First-principles data

r²SCAN+D3 predicts that LiFePO₄ [#62] (remark: D3 may have made this false) has a cell parameter a of 10.378 Å, a unit-cell edge length b of 5.983 Å and a lattice parameter c of 4.665 Å. In the lab, it shows a = 10.324, b = 6.004, c = 4.694 Å (olivine, powder, Pnma setting, X-ray diffraction, on the paper's own axes).